Computed values

tetragonal lithium thiogallate in P-4m2, #115 / DFT-PBEsol / mean atomic volume 19.8 Å^3/atom [experimental value: LiGaS2 (Pna21): volume = 20.01 Å³/atom (diffraction)]
orthorhombic C2N2S3 in Pnma, #62 / PET-OMat-S+D3(BJ) (machine-learned potential) (remark: doubtful: it relaxed to a cell whose proportions differ from the given one's by over 8%) / mean atomic volume 18.7 Å^3/atom [experimental value: volume = 20.20 Å³/atom (diffraction)]
COSe in R3m / r2SCAN+D4 / mean atomic volume 22.7 Å^3/atom
Cr2Se3 in P-31c, +2% biaxial strain in the (0001) plane / DFT-r2SCAN / mean atomic volume 20.9 Å^3/atom [experimental value: unstrained Cr2Se3 (R-3): volume = 19.49 Å³/atom (diffraction)]
tetragonal AgCd2GaS4 in I-42m, #121 / DFT-PBEsol / mean atomic volume 22.9 Å^3/atom [experimental value: AgCd2GaS4 (Pmn21): volume = 23.30 Å³/atom (293 K, diffraction)]
orthorhombic AgCu2 in Cmcm, #63 / DFT-HSE06 / mean atomic volume 14.0 Å^3/atom
orthorhombic AgCu4Mg3Zn in Fmm2, #42 / DFT-PBEsol / mean atomic volume 14.6 Å^3/atom
tetragonal LaRhAuGa2 in P4/nmm, #129 / rVV10 / mean atomic volume 20.8 Å^3/atom
B2 TiIr, at 4 GPa / DFT-r2SCAN / mean atomic volume 14.8 Å^3/atom [experimental value: TiIr (P4/mmm) at ambient pressure: volume = 14.74 Å³/atom (diffraction)]
tetragonal CsRbOsO4 in I-4, #82 / CHGNet 0.3.0+D3(BJ) (machine-learned potential) / mean atomic volume 27.4 Å^3/atom
tetragonal Y2W in I4/mmm, #139, at 8 GPa / SevenNet-0 (machine-learned potential) / mean atomic volume 23.3 Å^3/atom
cubic VPd3 in Pm-3m, #221, +1.5% uniaxial strain along [001] / TPSS / mean atomic volume 14.5 Å^3/atom [experimental value: unstrained VPd3 (I4/mmm): volume = 14.34 Å³/atom (diffraction)]
rhombohedral Sc2AsPO6 in R3m, #160 / DFT-PBEsol / mean atomic volume 14.2 Å^3/atom
In2AlSb3 in I4/mmm / DFT-PBEsol / mean atomic volume 26.0 Å^3/atom
orthorhombic HfTiW2Si4 in Pmmm, #47 / DFT-PBEsol / mean atomic volume 14.8 Å^3/atom
tetragonal Al4PBiSb2 in I-42m, #121 / DFT-r2SCAN / mean atomic volume 27.6 Å^3/atom